- BaTcO₃ in Pm3̄m, (210) slab: r2SCAN specific surface energy 1.6 J m-2
- CuC₆H₁₀O₄N₂·2H₂O in P2₁: r2SCAN+rVV10 volume per atom 8 Å³ per atom [lab value: volume = 8.85 Å³/atom (296 K, diffraction)]
- Cs2CuMnCl6 in I4/mmm: HSE06 calculated minimum direct band gap 1.71 eV
- MnFe₃Ga in P2₁/m: PBEsol+DMFT at 600 K with a fixed double counting, paramagnetic paramagnetic DMFT band gap 0.0 eV, largest single-axis instantaneous local moment from dynamical mean-field theory 3.34 μB, largest screened local moment along one axis from paramagnetic DMFT 3.04 μB
- CuIn₃Sb₂Te₂ in P4̄m2: r2SCAN+rVV10 ΔHf -0.3 eV per atom
- C-type Pm₂O₃: GW (G₀W₀@r2SCAN) (remark: 4f levels left out) calculated electronic band gap 5.6 eV
- TiAsTe in Immm: linear response in r2SCAN r2SCAN electron-phonon coupling strength 0.11
- CrSCl in Pmmn: r2SCAN+rVV10 volume per atom 20 Å³ per atom